Within DFT (LDA), MnS (space group R-3m) (-2.4% biaxial strain in the (0001) plane) is found to have a calculated band gap of 0.30 eV.
HfPtSe4 (space group P2/m) was studied in DFT-HSE06, where its calculated band gap equals 0.52 eV.
Within DFT-HSE06, rhombohedral barium titanate (-1% (0001) biaxial strain) is found to have a calculated band gap of 3.70 eV. Experiment gives BaTiO3 (perovskite) a band gap of 3.2 eV (approximate, undoped).
Within HSE06@PBE, CsF6RbZr (space group P-3m1) (ε_[1-100] = +1.5%, uniaxial) is found to have a calculated band gap of 9.50 eV.
Within DFT (LDA), Hf3Ta3C4Ge2 (space group P3m1) is found to have a calculated band gap of 0.00 eV.
C6TaV4W (space group P-6) (-0.8% (0001) biaxial strain) was studied in DFT-PBE, where its calculated band gap equals 0.00 eV.
ordered Ga0.5Al0.5N (space group P3m1) was studied in HSEsol, where its calculated band gap equals 3.97 eV.
α-sodium aluminate (space group R-3m) (ε_[1-100] = -1%, uniaxial) was studied in PBE0@PBE, where its calculated band gap equals 7.20 eV.
Within PBE0@PBE, alpha-silicon nitride (strained +1.8% in shear between [0001] and [1-100]) is found to have a calculated band gap of 6.77 eV. When unstrained Si3N4 (P31c) is measured, the optical gap is 5.6 eV (powder, diffuse reflectance edge).
C3GeSi3Sn (space group P3m1) (under 3 GPa) was studied in DFT-r2SCAN, where its calculated band gap equals 0.00 eV.
CdIn2Se4 (space group P-42m) was studied in DFT (LDA), where its calculated band gap equals 0.74 eV. Experimentally, it has a band gap of 1.55 eV (photocurrent spectral response in a photoelectrochemical cell).
WTe2 (tungsten ditelluride) (space group R3m) was studied in HSEsol, where its calculated band gap equals 1.28 eV. Experiment gives WTe2 (1T' monolayer, Pmn21) a band gap of 0.06 eV (monolayer, film, doped, ARPES).